First-principles data

Formula & Symmetry & System & Method & Remark & Result & experiment \\
\hline
Al$_2$S$_3$ & R-3c, no. 167 & - & rSCAN & - & cell volume per atom 17.1 Å³/atom & - \\
Zn$_3$Pd$_2$Sr$_2$ & C2/m, no. 12 & neutral antisite Pd on the Zn sublattice ($\mathrm{Pd_{Zn}}$) (4-fold site), 28-atom cell, from the pure elements & MACE-MPA-0 (machine-learned potential) & - & formation energy E$_f$ -0.20 eV & - \\
Au$_5$Pt$_4$(110) & I4/mmm, no. 139 & 6.0 Å film & r2SCAN+D3(BJ)-ATM+SOC & - & density of electronic states g(E) within roughly 0.2 eV on either side of the Fermi level 0.908 states/eV per atom & - \\
WPt3Ag2 & P4/mmm & - & PBEsol & - & R(589 nm) 59.95 %; RI at 589 nm 3.073; imaginary refractive index (589 nm) 3.755; RI at 193 nm 1.474; imaginary refractive index (193 nm) 1.820 & - \\
NbTaGa$_2$Sr$_2$O$_{10}$ & P-1, no. 2 & - & LDA & - & effective mass of electrons 0.87 m_0 & - \\
chalcopyrite ZnSiAs2 & I-42d & Pb substituting for Zn, 1 in 10 & r2SCAN & - & calculated widest gap in the density of states around E$_F$ 0.676 eV; calculated energy of the lowest unoccupied state relative to the highest occupied state 0.546 eV & undoped ZnSiAs2 (I-42d): band gap = 1.7 eV \\
NiWSi & - & (001) surface slab, about 10 Å thick (on the ordered crystal's own axes), with Ti for the outermost W & HSEsol & - & WF 4.18 eV & - \\
Pb4SnSe2Te3 & I4mm & (100) surface, 6.7 Å film & PBEsol & - & surface formation energy 0.45 J m-2 & - \\
kesterite ZnCu$_2$GeS$_4$ & I-4, no. 82 & Ni incorporated on the Ge sublattice ($\mathrm{Ni_{Ge}}$), 1 in 5 & r2SCANh & - & calculated widest gap in the density of states around E$_F$ 0.708 eV; calculated energy of the lowest unoccupied state relative to the highest occupied state 0.000 eV; net μ$_{spin}$ per cell 2 μB; largest on-site spin moment 1.428 μB & undoped ZnCu2GeS4 (I-4): band gap = 2.25 eV (single crystal, spectroscopic ellipsometry at room temperature) \\
Ag$_5$Au$_4$(110) & I4/mmm, no. 139 & 12.2 Å film & PBEsol & - & surface formation energy 1.11 J m-2 & - \\
Cd$_3$Mg$_3$Se$_4$Te$_2$ & P3m1, no. 156 & P incorporated on the Se sublattice ($\mathrm{P_{Se}}$) (site 1 of 4), 1 in 16 & HSE06 & doubtful: a missing or small moment may come from starting with too little spin, or none & calculated widest gap in the density of states around E$_F$ 1.549 eV; net μ$_{spin}$ per cell 0.000 μB; largest on-site spin moment 0.000 μB & - \\
PdCs$_2$Cl$_4$ & P4/mmm, no. 123 & - & TASK & doubtful: the result may have an error that comes from the set-up or the analysis & calculated widest gap in the density of states around E$_F$ 3.919 eV & - \\